Cs2Sn2Br2Cl3I [Amm2]
functional: SevenNet-l3i5 (machine-learned potential)
volume: 40 Å³/atom

ZnGa2GeN4 [I-42m]
functional: PET-OMAD-S+D3(BJ) (machine-learned potential)
volume: 11 Å³/atom

Hf2Mn2Al3 [P6/mmm]
functional: r2SCAN+rVV10
remark: not the ground state
volume: 17 Å³/atom

Ti3RePd2 [P4/mmm]
functional: HSE
volume: 15 Å³/atom

TaVSi2Sb2 [P4mm]
functional: PET-OMat-S (machine-learned potential)
volume: 18 Å³/atom

InB4P5 [Imm2]
functional: r²SCAN
volume: 14 Å³/atom

YSc2In3N6 [P3m1]
functional: HSE
volume: 12 Å³/atom

bcc sulfur hexafluoride, under 2 GPa
functional: PBEsol+D3(BJ)
volume: 12 Å³/atom
measured: SF6 (C2/m) at ambient pressure: volume 12.64 Å³/atom (diffraction)

GeSi7 [P-43m], +1.2% uniaxial strain along [111]
functional: GFN1-xTB (tight binding)
volume: 22 Å³/atom

Mg3SOSe [Cc]
functional: SevenNet-l3i5 (machine-learned potential)
volume: 20 Å³/atom

SnSiGe2 [Pmm2], uniaxial [100] strain of -2.4%
functional: PET-OMat-S (machine-learned potential)
volume: 26 Å³/atom

silver hexathiohypodiphosphate [Imm2]
functional: HSE
volume: 22 Å³/atom
measured: Ag2PS3 (P212121): volume 20.21 Å³/atom (diffraction)

CsHS [I4/m]
functional: r2SCAN-L
volume: 26 Å³/atom

InGaSb2 [Cm]
functional: GGA-PBEsol
volume: 31 Å³/atom

CsYSTe [R3m]
functional: vdW-DF-cx
volume: 33 Å³/atom

CuAuSn8 [C222]
functional: HSE
volume: 25 Å³/atom

ZrCuGaSn [P-1]
functional: MACE-MPA-0 (machine-learned potential)
volume: 18 Å³/atom

RbNaMgO2 [C2/c], at 10 GPa
functional: r²SCAN
volume: 14 Å³/atom

Si5C [P3m1]
functional: HSE
volume: 17 Å³/atom

GaBiS3 [P21/m]
functional: GGA-PBEsol
volume: 23 Å³/atom

Al2B6N5P3 [P3m1], ε_biax = -3% in the (0001) plane
functional: PET-OMAD-S (machine-learned potential)
volume: 9 Å³/atom

Cs2SF4Cl2 [I4/m]
functional: mBEEF
volume: 28 Å³/atom

Cs2Mg3Zr2S8 [P-1]
functional: r2SCAN+rVV10
volume: 27 Å³/atom

Hf3Rh3Ni2B [P-62m]
functional: r²SCAN
volume: 14 Å³/atom